DFT results

HgGa2S2Se2 in P1, #1; r2SCAN+D3(BJ); calculated widest gap near the Fermi level: 1.661 eV; calculated gap between filled and empty levels: 1.661 eV
ZrTi2O6 in C2, #5, V(O)^0 center (site 2 of 3), periodic cell with 36 atoms; DD-r2SCANH (remark: doubtful); calculated widest gap near the Fermi level: 3.838 eV
MnGa2S2Se2 in C2, #5, Pb(Ga) center (site 1 of 2), substitution level 1/10; B3LYP (remark: doubtful); calculated widest gap near the Fermi level: 1.301 eV
In3PAs2 in P3m1, #156, V(In)^0 center (site 3 of 6), periodic cell with 48 atoms; DFT (r2SCAN) (remark: doubtful: the moment doesn't fit the electron count, so bands are partly filled on this k-mesh); calculated widest gap near the Fermi level: 0.231 eV; calculated gap between filled and empty levels: 0.000 eV; vs observed: undoped In3PAs2 (alloy, F-43m): band gap = 0.7 eV (0 K, transmission edge and photoluminescence)